First-principles data

r²SCAN gives IrTe3Y4 (#65) (ordered P2/m structure) an a of 8.843 Å, a b of 12.31 Å, a c-axis length of 4.219 Å, a density of 6.729 g/cm3 and an avg. NN distance r_NN of 2.930 Å.
LDA gives FeCo2Sn (P4/mmm) (remark: doubtful: it relaxed to a cell whose proportions differ from the given one's by over 8%) a ΔE_f of 0.04 eV per atom.
PET-MAD-S 1.6+D3(BJ) (machine-learned potential) gives C12H12S4 (#14) (remark: without LO-TO splitting) a top zone-centre optical mode of 3100 1/cm.
r²SCAN predicts that Al4NPSb2 (#160) has a ΔE_f of -0.24 eV per atom.
Measurements on unstrained Bi2S3 (orthorhombic, Pnma) find a band gap of 1.3 eV. HSE06 gives bismuth trisulfide (Bi2S3) (#159) (biaxially strained by -1.6% in the (0001) plane) a computed bandgap of 1.68 eV.
SevenNet-l3i5 (machine-learned potential) gives Ba3Bi2Li2NaSb (#44) a bulk elastic modulus of 27 GPa.
PBEsol gives manganese mononitride (MnN) (#139) (biaxially strained by +1% in the (001) plane) a (001) out-of-plane strain of -0.459 %.
PET-OMat-S (machine-learned potential) gives CoCu2 (P-3m1) (+3% biaxial strain in the (0001) plane) an atomic volume of 11.9 A^3/atom.
MACE-MPA-0 (machine-learned potential) gives LiO2Ta (#194) a ΔE_f of -2.42 eV per atom.
HSE06 gives C5Si2Ti2V (#156) (biaxially strained by +3% in the (11-20) plane) a computed bandgap of 0.00 eV.
r²SCAN predicts that Ta6WMo5 (Immm) has a ΔE_f of -0.18 eV per atom.
r2SCAN+SOC gives TiPtAu7 (Imm2) a ΔE_f of -0.15 eV per atom.
In experiments on SnO2 (P42/mnm), the volume is 11.92 Å³/atom (diffraction). r²SCAN gives tetragonal rutile stannic oxide an atomic volume of 12.1 A^3/atom.
optB88-vdW gives Co2Ga2Se5 (#164) (P = 3 GPa) (remark: doubtful) a density of states within about 0.2 eV of the Fermi energy of 0.338 states/eV per atom.
PBEsol predicts that Co3Nb2Pt (#166) (uniaxial strain ∥ [1-100]: -1%) has a density of states within about 0.2 eV of the Fermi energy of 1.470 states/eV per atom, a strain energy of 1.433 meV/atom and a stress along the uniaxial loading direction (positive for tension) of -3.470 GPa.
HSE06 gives AuSbSn (#156) a density of states within about 0.2 eV of the Fermi energy of 0.362 states/eV per atom and a mean magnitude of the group velocity on the Fermi surface of 13.07 10⁵ m/s.
PET-OMat-S+D3(BJ) (machine-learned potential) gives HfPtSe6Sn (#146) (remark: doubtful: it relaxed to a cell whose proportions differ from the given one's by over 8%) an atomic volume of 23.7 A^3/atom.
HSE06 predicts that AlLaS3 (#167) (uniaxial strain ∥ [1-100]: +3%, transverse dimensions constant) has an avg. NN distance r_NN of 2.490 Å, a shortest bond length from S to its first coordination sphere of 2.382 Å and a distance from sulfur to the furthest atom in its first coordination sphere of 2.457 Å.
HSE06 predicts that SbSc5Te4 (#71) (at the lattice parameters of Sc5AsTe4) has a computed bandgap of 0.00 eV.
r²SCAN predicts that Ba2Br6KNa (#146) has a ΔE_f of -2.34 eV per atom.
PBEsol gives Au2GaY4Zn (#166) a bulk elastic modulus of 82 GPa.
MACE-MPA-0+D3(BJ) (machine-learned potential) predicts that hafnium zirconate (HfZrO4) (#141) has an atomic volume of 11.0 A^3/atom.
r²SCAN predicts that WRu5Al4 (P4/mmm) has a computed bandgap of 0.00 eV.
LAK gives Sn2GeN (P63/mmc) a density of states within about 0.2 eV of the Fermi energy of 0.337 states/eV per atom.
Measurements on unstrained WO3 (P21/c) find a smallest direct gap of 3.5 eV (direct optical gap, photoelectrochemical). LDA predicts that tetragonal tungstic oxide (#129) (+2.25% shear, axes [100] and [001]) has a computed direct band gap of 0.378 eV.
PET-OMat-S (machine-learned potential) predicts that CdCoFe (#156) has a C11 of 186.5 GPa, a C12 of 105.9 GPa, a C13 of 66.28 GPa, a C33 of 201.3 GPa and a C44 of 10.59 GPa.
PBEsol gives Nb6ZnBi2 (P-62m) a ΔE_f of 0.13 eV per atom.
Experimentally, Bi4Se3 (R-3m) has a volume of 30.08 Å³/atom (diffraction). r2SCAN+D3(BJ) predicts that laitakarite (Bi4Se3) (R-3m) has an atomic volume of 30.6 A^3/atom.
In the lab, unstrained MoS2 (2H, P63/mmc) shows a hole mass of 0.8 m_e (in the basal plane, 20 K, ARPES). HSE06+D3 gives 3R-MoS2 (R3m) (+1.5% shear strain between [1-100] and [0001]) a computed direct band gap of 2.287 eV, a hole effective mass (harmonic mean over directions) of 0.712 m0, a strain energy of 0.198 meV/atom and a τ of 0.213 GPa.
rSCAN predicts that Mn5Co (P-62m) (+3% shear strain between [0001] and [11-20]) has a computed bandgap of 0.00 eV.
HSE06 predicts that YbBiO4 (I41/amd) (remark: doubtful: the cell is unstable against strain in DFT) has a Voigt–Reuss–Hill shear modulus of 29.86 GPa, a VRH Young's modulus of 83.22 GPa, a C11 of 209.9 GPa, a C12 of 58.29 GPa, a C13 of 92.83 GPa and a C33 of 295.9 GPa.
HSE06 predicts that AlMgNbRu (#216) has a ΔE_f of -0.44 eV per atom.